First-principles data

## ZrIr (space group Pm-3m)
PBE+D3 results
spin magnetic moment μS on the iridium atom: 0.00 Bohr magnetons

## post-perovskite IrCaO₃
optB88-vdW results
spin magnetic moment μS on the iridium atom: 0.32 Bohr magnetons

## alpha-IrLi₂O₃ (space group C2/m)
PBE+D3 results
spin magnetic moment μS on the iridium atom: 0.46 Bohr magnetons
expt.: ordered moment 0.4 μB (for Ir, 5.9 K, neutron powder diffraction)

## alpha-IrNa₂O₃
LAK results
spin magnetic moment μS on the iridium atom: 0.51 Bohr magnetons
expt.: ordered moment 0.22 μB (single crystal, for Ir, single-crystal neutron diffraction)